formula & space group & system & method & result & experimental value \\
\hline
Al$_4$GaP$_4$Sb & Cm & -4.5% (001) biaxial strain, out-of-plane dimension fixed & DFT (PBE) & average nearest-neighbor distance ⟨d$_{NN}$⟩ 2.341 Å; min. Al–1NN distance 2.308 Å; maximum distance from Al to its first-shell neighbors 2.584 Å & - \\
VNbSi$_2$ & Pmmm & - & DFT (PBEsol) & mean atomic volume 14.1 Å³ per atom & - \\
MgSnO$_2$ & Imma & - & SCAN & average electron effective mass 0.31 m0 & - \\
CuAu-ordered GaP$_{0.5}$As$_{0.5}$ & - & - & DFT (PBEsol) & formation energy -0.35 eV atom⁻¹ & - \\
MgCdZn2Te4 & Cm & +2.25% biaxial strain in the (001) plane & DFT (PBE) & average electron effective mass 0.09 m0 & - \\
Ge2N2O & Cmc21 & +0.8% biaxial strain in the (001) plane & DFT (PBE) & mean atomic volume 14.6 Å³ per atom & unstrained Ge2N2O (Cmc21): volume 13.68 Å³/atom (diffraction) \\
IrCo$_2$Cu$_2$Al$_{10}$ & P4mm & - & DFT (LDA) & electronic DOS in a window of about ±0.4 eV centered on the Fermi energy 0.447 states/eV per atom & - \\
ordered AlTe$_{0.5}$Se$_{0.5}$ & R3m & - & DFT (LDA) & calculated direct band gap 1.149 eV & - \\
chalcopyrite AgGaS2 & I-42d & +2% biaxial strain in the (001) plane & PW91 & calculated band gap 1.21 eV & unstrained AgGaS2 (I-42d): band gap 2.7 eV (77 K, photoluminescence excitation) \\
Ti$_2$RuCu & P4mm & - & PET-OMat-S (machine-learned potential) & Hill-averaged shear modulus G$_H$ 60.89 GPa; VRH-averaged elastic modulus E 161.1 GPa; elastic stiffness coefficient c$_{11}$ 203.7 GPa; elastic stiffness coefficient c$_{12}$ 135.5 GPa; elastic stiffness coefficient c$_{13}$ 119.5 GPa; elastic stiffness coefficient c$_{33}$ 209.3 GPa & - \\
CoCu & P$\bar{6}$m2 & +2% axial strain in the [11$\bar{2}$0] direction & DFT (LDA) & net magnetization 0.79 Bohr magnetons per atom & - \\
PbCaHf$_2$O$_6$ & P4/mmm & - & MACE-MPA-0 (machine-learned potential) & formation energy -3.05 eV atom⁻¹ & - \\
titanium dioxide & P4$_2$/nmc & - & HSE03 & calculated band gap 3.71 eV & TiO2 (TiO2(B)): band gap 3.0 eV (n-type) \\
antiperovskite Ca3SnO & Pm-3m & +0.75% biaxial strain in the (001) plane & MACE-MPA-0+D3(BJ) (machine-learned potential) & strain energy 0.916 meV atom⁻¹; average in-plane normal stress (+ tensile, − compressive) 0.867 GPa & - \\
CoCuSnBi & P3m1 & - & DFT (PBE) & mean atomic volume 19.3 Å³ per atom & - \\
Cu$_2$CdZnO$_4$ & P4/mmm & - & SevenNet-l3i5 (machine-learned potential) & formation energy -0.68 eV atom⁻¹ & - \\
hexagonal sodium antimonide & - & (0001) in-plane biaxial strain of +1.5% & DFT (r2SCAN) & mean atomic volume 29.9 Å³ per atom & unstrained Na3Sb (P63/mmc): volume 29.48 Å³/atom (diffraction) \\
CdMgAuSn & F$\bar{4}$3m & - & DFT (PBEsol) & formation energy -0.11 eV atom⁻¹ & - \\
MgLa2Ge2 & P4/mbm & -2% uniaxial strain along [110] & PET-OMat-S (machine-learned potential) & mean atomic volume 25.9 Å³ per atom & - \\
NaLiO & P6$_3$/mmc & - & DFT (PBE) & mean atomic volume 10.9 Å³ per atom & - \\
ordered Mg$_{0.25}$Zn$_{0.75}$O & Pm & - & PBE+D3 & hole conductivity effective mass (directional harmonic mean) 0.647 m0 & - \\
Fe$_2$PtPd$_3$Ni$_2$ & Pmm2 & (001) in-plane biaxial strain of +1.6% & DFT (PBEsol) & net magnetization 1.14 Bohr magnetons per atom & - \\
iron palladium & R$\bar{3}$m & (10$\bar{1}$0) in-plane biaxial strain of -1% & WC & net magnetization 1.62 Bohr magnetons per atom & unstrained Fe0.5Pd0.5 (alloy, Fm-3m): saturation moment per atom 1.604 μB \\
Mn$_2$Cu$_3$ & C2/m & (001) in-plane biaxial strain of +2% & DFT (PBEsol) & electronic DOS in a window of about ±0.2 eV centered on the Fermi energy 0.721 states/eV per atom; spin polarisation in the vicinity of the Fermi level -29.56 %; maximum local spin moment 3.099 μ_B; strain energy 3.912 meV atom⁻¹; average in-plane normal stress (+ tensile, − compressive) 2.644 GPa & - \\